DFT results

AlFe4Si2V in R-3m | r2SCAN meta-GGA | ΔHf -0.36 eV per atom
Ga2IrSc in Cmcm, -3% uniaxial strain along [010] | DFT (PBEsol) (remark: without LO-TO splitting) | highest optical phonon frequency at Γ 248 cm-1
CuFe2Pd3 in P4/mmm, on the lattice of Fe2Pd3Au | r2SCAN+SOC | net spin moment 1.21 μB/atom
NiAs-type IrSn in P63/mmc | PET-OMat-S (machine-learned potential) | cell volume per atom 19.9 Å^3/atom; vs observed: volume 19.05 Å³/atom (diffraction)
AsBa2O7Sb in Imma | r2SCAN+D3(BJ) | computed electronic band gap 1.50 eV
Gd3ScO in Pm-3m, at 3 GPa | HISS (remark: not the ground state) | D(E) averaged from about 0.2 eV below to about 0.2 eV above EF 0.390 states/eV per atom | spin polarization ratio near the Fermi energy 29.10 % | maximum site-projected spin moment 7.253 μ_B
CuAgGa2S2Se2 in P1, on the lattice of CuAgIn2S2Se2 | evGW0@r2SCAN | computed minimum direct energy gap 0.696 eV
IrSr2Zn in R3m | DFT (PBEsol) (remark: without LO-TO splitting) | highest optical phonon frequency at Γ 215 cm-1
AsNaSr in F-43m | PBEsol+D3 (remark: doubtful) | orientationally averaged effective hole mass (harmonic average) 1.110 m₀
MoP (molybdenum phosphide) in P-6m2, +3.6% shear strain between [11-20] and [0001] | r2SCAN meta-GGA | D(E) averaged from about 0.2 eV below to about 0.2 eV above EF 0.375 states/eV per atom | avg. Fermi velocity vF 6.349 10⁵ m/s | elastic strain energy 10.04 meV/atom | τ_shear 6.225 GPa
Br5ClPb2Sr in Cm | r2SCAN meta-GGA | electron band mass 0.81 m₀
M-type lutetium tantalate | r2SCAN meta-GGA (remark: without LO-TO splitting) | highest optical phonon frequency at Γ 826 cm-1
B2CaCo3 in P6/mmm | DFT-LDA | cell volume per atom 10.1 Å^3/atom
Ge2LaNiZn in I-4m2 | DFT (PBEsol) | cell volume per atom 17.7 Å^3/atom
Au2HPS4 in P1, +1% biaxial strain in the (001) plane | DFT (PBEsol) | low-frequency dielectric constant 7.5
Zn6S2Te3Se in P1 | DFT-LDA (remark: doubtful: it includes the strain energy of another functional's geometry) | ΔE_mix vs. Cc Zn3SSe2 and Cc Zn3STe2 7.350 meV/atom
GeSe2 in I-42d, -1.5% biaxial strain in the (110) plane | r2SCAN meta-GGA | low-frequency dielectric constant 9.3
CdIn2Y in C2/m | HSE06 hybrid DFT | cell volume per atom 24.1 Å^3/atom
AgPt in P-6m2 | HSE06 hybrid DFT | D(E) averaged from about 0.2 eV below to about 0.2 eV above EF 0.309 states/eV per atom | avg. Fermi velocity vF 11.18 10⁵ m/s
CdHg2Mg3Te6 in C2/m | DFT (PBEsol) | orientationally averaged effective hole mass (harmonic average) 0.592 m₀
C4Ti2V3 in C2/m, at 8 GPa | HISS | computed electronic band gap 0.00 eV
Al3NiTi2 in R-3m | HISS | computed electronic band gap 0.00 eV
AuH2I4Rb in I222 | DFT (PBEsol) | computed minimum direct energy gap 2.400 eV
GaInS2Se in Cm, +2.25% biaxial strain in the (001) plane, other dimensions held | DFT-LDA | computed electronic band gap 0.21 eV
RbLi2VO4 in I-42m, on the lattice of KLi2VO4 | LDA+U | computed minimum direct energy gap 4.082 eV
MnO6SnSr2 in I4/m, -2.4% biaxial strain in the (001) plane | DFT (PBEsol) | cell volume per atom 11.6 Å^3/atom
chalcopyrite zinc germanium arsenide, +3.6% biaxial strain in the (110) plane | LC-ωPBE | computed electronic band gap 5.04 eV; vs observed: unstrained ZnGeAs2 (chalcopyrite, I-42d): band gap 1.16 eV
LaPt2AgSi2 in P-3m1 | DFT (PBEsol) | elastic modulus C33 154.6 GPa | elastic modulus C44 50.45 GPa | ħω_p (directional average) 5.402 eV | basal-plane Drude plasma energy ħω_p 6.239 eV | c-axis Drude plasma frequency 3.115 eV | direction-averaged ρλ 11.14 10⁻¹⁶ Ω m²
IrNaS2 in P-3m1 | DFT-LDA (remark: doubtful) | average high-frequency dielectric constant 10.49 | n_avg (long-wavelength limit, mean over directions) 3.239
antiperovskite InLa3O | PET-OMAD-S (machine-learned potential) (remark: without LO-TO splitting) | highest optical phonon frequency at Γ 291 cm-1
Cl5CoFSn in P1, at 0.5 GPa | r2SCAN meta-GGA | cell volume per atom 21.2 Å^3/atom
AlNaTe2 in C2 | r2SCAN meta-GGA | crystallographic density Dx 2.757 g/cm³ | avg. NN distance rNN 2.760 Å | a-axis lattice constant 6.494 Å | lattice parameter b 15.34 Å | c 7.383 Å | lattice angle β of the conventional cell 90.31 deg